First-principles data

formula & space group & functional & result & expt. \\
\hline
SiC & Cmc21 & DFT-PBE & volume 10.7 Å³/atom & SiC (R3m): volume 10.35 Å³/atom (diffraction) \\
Rh2GdGeSi & I4mm & DFT-r2SCAN & largest atomic moment 7.14 μB; magnetisation 0.00 T; size of the spin polarisation at Fermi level 0.0 %; lead of parallel spins over the best other order -29 meV per magnetic atom & - \\
Al2NiY6 & Immm & DFT-r2SCAN & net moment 0.04 μB/atom & - \\
CrGaRb2Cl6 & Fm-3m & r2SCAN+U & net moment 0.00 μB/atom & - \\
FeI2 & C2/m & r2SCAN+U & net moment 0.00 μB/atom & - \\
Heusler SnCoCu2 & - & DFT-PBEsol & net moment 0.00 μB/atom & - \\
SiP2O7 & I-4 & DFT-PBE & density 1.44 g/cm³; cohesive energy 5.51 eV/atom & SiP2O7 (AIII, monoclinic, P21/c): density 3.046 g/cm³ (single crystal, X-ray density, X-ray diffraction) \\
WZrC2 & P63/mmc & DFT-r2SCAN & density 10.88 g/cm³; energy above competing phases 25 meV/atom; cohesive energy 7.79 eV/atom; states at Fermi level 0.03 per eV per atom & - \\